| crystal | symmetry | case | measured | functional | remark | result |
|---|---|---|---|---|---|---|
| Hf₅Fe | #12 | [001] axis strained uniaxially by +0.5% | - | PBEsol | - | volume 19 Å³/atom |
| La₄ZnCdAs₈ | #121 | [100] axis strained uniaxially by +0.5% | - | PET-OMat-S (machine-learned potential) | - | energy relative to the unstrained cell 0.214 meV/atom; uniaxial stress, positive in tension 0.524 GPa |
| Cs2SiCl5Br | I4mm | - | - | HSE06 | - | computed smallest direct gap 4.334 eV; hole mass (harmonic mean over directions) 1.813 m_e |
| C₁₀H₁₀Br₆IN₂P | #12 | 1 GPa | - | HSE06+D3 | - | computed band gap 1.6 eV |
| Ag₃VSSe₃ | #160 | - | - | TASK | - | hole mass (harmonic mean over directions) 0.731 m_e |
| LaGaN₂ | #152 | [0001] axis strained uniaxially by -1.2% | - | mBJ | - | hole mass (harmonic mean over directions) 1.481 m_e |
| SrCa₄MgSe₆ | #12 | - | - | HSE06 | - | formation energy -2.1 eV/atom |
| FePd4Ni4 | I4/mmm | - | - | EAM (force field) | - | volume 13 Å³/atom |
| ordered Ga₀.₅Al₀.₅Sb | #25 | - | Ga0.5Al0.5Sb (alloy, F-43m): Knoop hardness 3.29 GPa (polycrystal) | PET-OMAD-S+D3(BJ) (machine-learned potential) | - | shear modulus (Hill average) 27.91 GPa; Young's modulus (Hill average) 71.57 GPa; highest zone-centre vibration of the computed cell 347.1 cm⁻¹; energy relative to the P-4m2 order with 22% unlike pairs 1.267 meV/atom; Poisson's ratio (Hill average) 0.282; Vickers hardness (empirical estimate) 4.215 GPa |
| Hf₂VSe₄Te₂ | #12 | 3 GPa | - | rev-vdW-DF2 | - | magnetic moment 0.2 μB/atom |
| C16H4F10N4 | P-1 | at 4 GPa | C16H4F10N4 (P-1) at ambient pressure: volume 10.82 Å³/atom (100 K, diffraction) | r2SCAN+rVV10 | - | volume 9 Å³/atom |
| Rb₃MnCl₅ | #140 | - | - | r2SCAN | - | elastic constant C44 12.22 GPa; largest spin moment on one atom 4.379 μB; Poisson's ratio (Hill average) 0.257; longitudinal speed of sound in a polycrystal 3.028 km/s; transverse speed of sound in a polycrystal 1.732 km/s; elastic Debye temperature 182.2 K |
| ZnCrO2 | Cmmm | - | - | PET-OMat-S (machine-learned potential) | doubtful: it relaxed to a cell whose proportions differ from the given one's by over 8% | elastic Debye temperature 476.8 K |
| MgAg₂GeSe₄ | #40 | - | - | MACE-MPA-0 (machine-learned potential) | - | formation energy -0.4 eV/atom |
| Ni₃Mn₃Ga₂ | #47 | - | - | PBEsol | not the ground state | formation energy -0.2 eV/atom |
| TiPdSi₂ | #47 | - | - | r2SCAN | - | volume 14 Å³/atom |